{"compound": "NaCl-type YbSe", "method": "revPBE+D3", "C33 [GPa]": 168, "C44 [GPa]": 29.4, "C66 [GPa]": 29.4}
{"compound": "hexagonal close-packed Re", "experiment": "C44 = 162.5 GPa (single crystal, 300 K), C66 = 171.4 GPa (hexagonal, single crystal, 298 K)", "method": "DFT (r2SCAN)", "C44 [GPa]": 156, "C66 [GPa]": 183}
{"compound": "B1 SrTe", "method": "DFT (LDA)", "formation enthalpy [eV atom⁻¹]": -1.8}
{"compound": "delafossite AgInO2", "space_group": "R-3m, No. 166", "experiment": "a = 3.277, c = 18.878 Å (diffraction)", "method": "DFT-PBE", "lattice parameter a [Å]": 3.337, "lattice parameter c [Å]": 19.084}
{"compound": "YRh2", "space_group": "Fd-3m, No. 227", "method": "r2SCAN+rVV10", "cohesive energy [eV atom⁻¹]": 6.09}
{"compound": "hauerite (MnS2)", "space_group": "Pa-3", "method": "DFT (r2SCAN)", "aggregate shear modulus [GPa]": 39.2, "Young's modulus (isotropic average) [GPa]": 98.1, "effective isotropic Poisson ratio": 0.252, "C11 [GPa]": 122, "C12 [GPa]": 38.0, "C13 [GPa]": 38.0}
{"compound": "rhombohedral Bi2Te3", "experiment": "volume = 33.87 Å³/atom (diffraction)", "method": "r2SCAN0", "mean atomic volume [Å^3/atom]": 36}
{"compound": "A15-type V3Ge", "experiment": "volume = 13.48 Å³/atom (diffraction)", "method": "RPBE", "mean atomic volume [Å^3/atom]": 14}
{"compound": "zircon-type LuPO4", "space_group": "I41/amd", "experiment": "a = 6.792, c = 5.954 Å (zircon)", "method": "AM05", "lattice parameter a [Å]": 6.828, "lattice parameter c [Å]": 5.946}
{"compound": "α-quartz GeO2", "space_group": "P3_121, No. 152", "experiment": "volume = 13.54 Å³/atom (298 K, diffraction)", "method": "PBE0", "mean atomic volume [Å^3/atom]": 14}
{"compound": "cubic vacancy-ordered double perovskite Rb2TeI6", "method": "r2SCAN+D3", "lattice parameter a [Å]": 11.627}
{"compound": "Cs2CdGe3Se8", "space_group": "P2_12_12_1, No. 19", "experiment": "volume = 31.10 Å³/atom (293 K, diffraction)", "method": "B3LYP", "remark": "it relaxed far from the starting structure", "mean atomic volume [Å^3/atom]": 38}
{"compound": "MoI2", "space_group": "Cmce", "method": "LAK", "spin magnetic moment μS on the molybdenum atom [μ_B]": 0.00}
{"compound": "Ca4LaO(BO3)3", "space_group": "Cm", "method": "BLYP", "aggregate shear modulus [GPa]": 38.2, "Young's modulus (isotropic average) [GPa]": 100, "effective isotropic Poisson ratio": 0.311, "C11 [GPa]": 146, "C12 [GPa]": 56.1, "C13 [GPa]": 67.5}
{"compound": "gamma-CsPbI3", "system": "on the r2SCAN+rVV10 structure", "method": "G0W0 from r2SCAN", "calculated direct band gap [eV]": 3.05}
{"compound": "Heusler Pd2TiSn", "method": "vdW-DF2", "mean atomic volume [Å^3/atom]": 18}
{"compound": "matlockite-type SrClF", "space_group": "P4/nmm, No. 129", "experiment": "C33 = 76.8 GPa (ultrasonic and Brillouin scattering), C44 = 28.7 GPa (ultrasonic and Brillouin scattering), C66 = 31.5 GPa (ultrasonic and Brillouin scattering)", "method": "BLYP", "C33 [GPa]": 54.9, "C44 [GPa]": 21.6, "C66 [GPa]": 23.0}
{"compound": "CsMnBr3", "space_group": "P63/mmc", "experiment": "volume = 32.76 Å³/atom (diffraction)", "method": "r2SCAN+U+rVV10", "mean atomic volume [Å^3/atom]": 32}
{"compound": "CeTe3", "space_group": "Cmcm, No. 63", "method": "HSE06+D3", "spin magnetic moment μS on the cerium atom [μ_B]": 1.00}
{"compound": "W5Si3-type Cr5Si3", "experiment": "formation enthalpy = -270 kJ/mol, or -0.35 eV/atom", "method": "PBE+D3", "formation enthalpy [eV atom⁻¹]": -0.4}
{"compound": "hexagonal Sc3In", "space_group": "P6_3/mmc, No. 194", "experiment": "Debye temperature = 343 K (from elastic constants, sound velocity)", "method": "DFT-PBE", "vL [km s⁻¹]": 5.10, "shear sound velocity [km s⁻¹]": 2.96, "TD [K]": 343}
{"compound": "orthorhombic LuFeO3", "space_group": "Pnma", "experiment": "a = 5.547, b = 7.565, c = 5.213 Å (diffraction, on the paper's own axes)", "method": "PBE+D3", "lattice parameter a [Å]": 5.583, "cell parameter along the b axis [Å]": 7.561, "lattice parameter c [Å]": 5.180}
{"compound": "antifluorite Li2Se", "experiment": "a = 6 Å (fluorite, X-ray diffraction)", "method": "BEEF-vdW", "lattice parameter a [Å]": 6.020}
{"compound": "θ-CuAl2", "space_group": "I4/mcm, No. 140", "method": "DFT (r2SCAN)", "C33 [GPa]": 206, "C44 [GPa]": 28.8, "C66 [GPa]": 47.4}